Cr2Se3 (R-3) by DFT-PBEsol => DOS within ~0.2 eV of E_F 0.117 states/eV per atom, maximum atom-resolved spin moment 2.508 Bohr magnetons; vs measured: ordered moment 2.6 μB (for Cr, 6.5 K, quoted from the magnetic structure study of Adachi et al.)